Computed values

Within PBE+D3(BJ), Bi2Sb2STe5 (Pm) (uniaxial [100] strain of +4.5%) is found to have a cell volume per atom of 31.6 Å³ per atom.

Within PBE+D3(BJ), In2TeP (Imma) (2 GPa) is found to have a cell volume per atom of 24.6 Å³ per atom.

Within PBE, InGaS3 (R3c) is found to have a mass density of 4.484 g/cc, a mean nearest-neighbor separation of 2.436 Å, an a-axis length of 6.446 Å, a unit-cell parameter c of 17.33 Å and an average S-site bond length (4 nearest neighbors) of 2.588 Å.

Within r²SCAN, rock-salt BaS (Fm-3m) is found to have a calculated minimum direct energy gap of 2.661 eV. In experiments on it, the smallest direct gap is 3.94 eV (NaCl structure, 2 K, at X).

Within PBE, SiGe (Ama2) is found to have an a-axis length of 3.970 Å, a cell parameter along the b axis of 11.21 Å, a unit-cell parameter c of 7.939 Å, a mass density of 3.785 g/cc, a mean nearest-neighbor separation of 2.402 Å and a minimum first-shell distance around Si of 2.385 Å.

InGaAsSb (Pmm2) (+2.4% biaxial strain in the (100) plane, other dimensions held) was studied in PBEsol, where its mean nearest-neighbor separation equals 2.623 Å, its minimum first-shell distance around In equals 2.698 Å and its distance from indium to the furthest atom in its first coordination sphere equals 2.813 Å.

Within PBEsol, TlScTe2 (P4/mmm) (on the lattice of TlGaTe2) (remark: doubtful) is found to have a DOS within ~0.2 eV of E_F of 0.781 states/eV per atom and an average v_F of 4.016 10⁵ m/s.

δ′-NbN (P63/mmc) (uniaxial [0001] strain of +2.4%) was studied in r²SCAN, where its softest optical mode frequency at q = 0 (negative if unstable) equals 173.2 1/cm.

Within HSE06, Pb4SnSe5 (I4/mmm) (+2.4% (001) biaxial strain, out-of-plane dimension fixed) is found to have a calculated minimum direct energy gap of 0.475 eV.

Cs2PdF6 (Fm-3m) (uniaxial [111] strain of -2%) was studied in HSE06@PBE, where its calculated minimum direct energy gap equals 4.582 eV.

Within HSE06@PBE, Li2TaNbO6 (R3) (-0.75% equibiaxial strain in (0001)) is found to have a calculated E_gap of 5.46 eV.

Pb4S3Te (Cm) (P1 order with 46% unlike pairs) was studied in LDA, where its cell volume per atom equals 27.2 Å³ per atom.

A 2D slab of PtAsF (uniaxial strain of +0.75% in the sheet plane, transverse to the shortest primitive vector) was studied in PBEsol (remark: doubtful), where its VBM depth below vacuum equals 6.07 eV.

Cd2HgF6 (P-3m1) (-3% equibiaxial strain in (0001)) was studied in HSE06@PBE, where its calculated minimum direct energy gap equals 3.816 eV.

AlInO3 (P63/mmc) was studied in MACE-MPA-0 (machine-learned potential) (remark: without LO-TO splitting), where its highest Γ-point phonon frequency equals 726 1/cm.

Within PBE+D3(BJ), orthorhombic As (2 GPa) (remark: without LO-TO splitting) is found to have a highest Γ-point phonon frequency of 251 1/cm. When As (orthorhombic black-phosphorus type, Cmce) at ambient pressure is measured, the highest zone-centre phonon is 257.9 cm⁻¹ (polarised Raman spectroscopy).

Within GW (G0W0@PBE), In2Ga2SSe3 (P3m1) (+2.4% biaxial strain in the (0001) plane) is found to have a calculated E_gap of 0.61 eV.

Within PBE, a 2D slab of Hf2ZrSe6 is found to have a VBM depth below vacuum of 5.38 eV.

Within PBEsol, GaAlN2 (R3m) (under uniaxial strain of +1.5% in the [11-20] direction, other dimensions fixed) is found to have an E_strain of 2.817 meV/atom and a uniaxial stress σ (positive in tension) of 5.581 GPa.

Within PBE, a 2D slab of Sb8Se6Te5S (strained +2% along both in-plane axes) (remark: doubtful) is found to have an electron affinity (EA) of 4.10 eV.

Within PBE, cubic GeTiO3 is found to have a Poisson's ratio (Hill) of 0.301, a polycrystalline P-wave velocity of 7.795 km/s, a transverse wave speed c_T in a polycrystalline solid of 4.161 km/s and a Debye temperature from elastic constants of 609.5 K.

Within LDA, TaW2Mo (C2/c) (remark: doubtful: it includes the strain energy of another functional's geometry) is found to have a relative energy taking the C2/m atomic ordering with 44% unlike-species pairs as zero of 0.145 meV/atom.

A 2D slab of Sc2SeTe2 (uniaxial strain of +1.2% in the sheet plane, transverse to the shortest primitive vector) was studied in PBE, where its directional harmonic mean hole mass ⟨1/m_h*⟩⁻¹ equals 0.193 m₀, its E_strain equals 0.686 meV/atom and its in-plane uniaxial stress (+ tensile, − compressive) equals 0.812 N/m.

Within MS2, LiRuPb2 (Fm-3m) is found to have a DOS within ~0.2 eV of E_F of 0.460 states/eV per atom and an average v_F of 5.197 10⁵ m/s.

A 2D slab of TiPTe3 was studied in r²SCAN (remark: doubtful), where its density of states at the Fermi level equals 0.200 states/eV per atom, its spin polarization around the Fermi energy equals -9.08 % and its maximum atom-resolved spin moment equals 0.956 Bohr magnetons.

Sr2TiNbO6 (P4/mmm) was studied in PBE, where its E_f equals -3.01 eV per atom.

columbite-type SnO2 was studied in r²SCAN, where its Debye temperature from elastic constants equals 527.8 K. When SnO2 (P42/mnm) is measured, the Debye temperature is 570 K.

Within PBE0, Sc3In2AlN6 (C2/m) (+3% equibiaxial strain in (001)) is found to have a calculated E_gap of 3.54 eV.

Within PBE+D3(BJ), WMoSe2Te2 (P3m1) is found to have an E_f of -0.37 eV per atom.

HfZr6CN6 (Cm) (-1.5% equibiaxial strain in (100)) was studied in LDA, where its cell volume per atom equals 11.4 Å³ per atom.

A sheet of MoSSe (on the lattice of GeSSe) was studied in PW91 (remark: without LO-TO splitting), where its highest Γ-point phonon frequency equals 306 1/cm.

Within PBEsol, rock-salt BaSe (uniaxial [111] strain of +2.4%) is found to have a calculated minimum direct energy gap of 2.011 eV. As measured, unstrained BaSe (NaCl type, Fm-3m) has a smallest direct gap of 3.66 eV (single crystal, 2 K, direct gap at X point).